{"formula": "Al2S3", "sg": "Imm2", "case": "using the Al2Se3 cell parameters", "observed": "unstrained Al2S3 (P61): band gap = 4.1 eV", "xc": "mBJ", "calculated Eg^dir [eV]": 3.220}
{"formula": "SnSe2O6", "sg": "P21/c", "xc": "LDA", "calculated Eg^dir [eV]": 3.721}
{"formula": "WMoS4", "sg": "P-6m2", "case": "-1% uniaxial strain along [11-20]", "observed": "unstrained WMoS4 (alloy, P63/mmc): smallest direct gap = 1.92 eV (80 K, reflectance)", "xc": "revPBE0", "calculated Eg^dir [eV]": 2.753}
{"formula": "ZrTi2HfO8", "sg": "Cmmm", "xc": "HSE06", "calculated Eg^dir [eV]": 3.916}
{"formula": "ilmenite-type ZnTiO3", "sg": "R-3", "observed": "band gap = 3.1 eV", "xc": "DD-RSH-CAM", "calculated Eg^dir [eV]": 6.098}
{"formula": "H4PbNCl3", "sg": "R3", "case": "at 8 GPa", "xc": "HSE06", "calculated Eg^dir [eV]": 2.984}
{"formula": "WSTe", "sg": "R3m", "case": "(0001) biaxial strain, ε∥ = -1.5%, ε⊥ = 0", "xc": "DD-RSH-CAM", "calculated Eg^dir [eV]": 1.909}
{"formula": "Rb2TeCl4I2", "sg": "I4/mmm", "case": "at 4.5 GPa", "xc": "HSE06", "calculated Eg^dir [eV]": 2.538}
{"formula": "low-pressure Mg3BN3", "case": "uniaxial strain ε = +1.5% along [1-100]", "xc": "SCAN0", "calculated Eg^dir [eV]": 3.288}
{"formula": "CsK2AsO4", "sg": "I-42m", "case": "at 10 GPa", "xc": "HISS+SOC", "calculated Eg^dir [eV]": 7.043}
{"formula": "Cd4ZnSTe4", "sg": "R3m", "case": "(11-20) plane strained biaxially by -0.5%", "xc": "HSE06", "calculated Eg^dir [eV]": 1.173, "strain energy per atom [meV per atom]": 0.378, "average in-plane stress (tensile positive) [GPa]": -0.379}
{"formula": "MgSeO4", "sg": "Pmn21", "xc": "HLE17", "calculated Eg^dir [eV]": 4.060}
{"formula": "Cd3Hg2Zn3S8", "sg": "P3m1", "case": "at 4.5 GPa", "xc": "HSE06", "calculated Eg^dir [eV]": 1.706}
{"formula": "SrPb3Se4", "sg": "Cmmm", "xc": "SCAN", "calculated Eg^dir [eV]": 0.926}
{"formula": "h-BN", "sg": "P63/mmc", "case": "+1.2% biaxial strain in the (0001) plane", "observed": "BN (hexagonal (h-BN), P63/mmc): smallest direct gap = 6.4 eV (film, 300 K, photocurrent spectroscopy)", "xc": "MN15", "calculated Eg^dir [eV]": 7.461}
{"formula": "Pb5S2Se3", "sg": "I4/mmm", "xc": "r²SCAN50", "calculated Eg^dir [eV]": 2.501}
{"formula": "Pb4HgSe3Te2", "sg": "R3m", "xc": "optB88-vdW", "remark": "doubtful: the cells may differ in a second way, such as a distortion that only some of them made, so their differences needn't come from the stated change", "calculated Eg^dir [eV]": 0.676}
{"formula": "CSe", "sg": "Pnma", "case": "at 1 GPa", "xc": "DD-r²SCANH", "calculated Eg^dir [eV]": 3.776}
{"formula": "CuGaSeTe", "sg": "Cc", "observed": "CuGaSeTe (I-42d): band gap = 1.4 eV (film, optical transmittance and reflectance)", "xc": "evGW0@PBEsol", "calculated Eg^dir [eV]": 0.917}
{"formula": "Rb2PdCl4", "sg": "P4/mmm", "case": "using the K2PdCl4 cell parameters", "xc": "optB88-vdW", "calculated Eg^dir [eV]": 1.497}
{"formula": "Ba4Zn2Sb3P", "sg": "Cm", "case": "using the Ba4Zn2As3P cell parameters", "xc": "HSE06", "calculated Eg^dir [eV]": 0.806}
{"formula": "orthorhombic Ga2Se3", "sg": "Imm2", "observed": "Ga2Se3 (α, sphalerite, F-43m): smallest direct gap = 2.1 eV", "xc": "HSE03", "calculated Eg^dir [eV]": 1.510}
{"formula": "RbNaTeCl6", "sg": "P312", "case": "uniaxial strain ε = -2.4% along [1-100]", "xc": "HSE06", "calculated Eg^dir [eV]": 3.983}
{"formula": "YCuSnS3", "sg": "P21/m", "xc": "Hartree-Fock", "calculated Eg^dir [eV]": 7.574}